When the (301) surface of Pt3Ti2Ta2O12 (Pn-3) is calculated with r2SCAN (remark: may be polar), the surface energy per unit area is 1.0 J/m².
Experimentally, AlBO3 (R-3c) has a volume of 7.91 Å³/atom (diffraction). When calcite-type aluminum orthoborate is calculated with r²SCAN+rVV10, the mean atomic volume is 8 A^3/atom.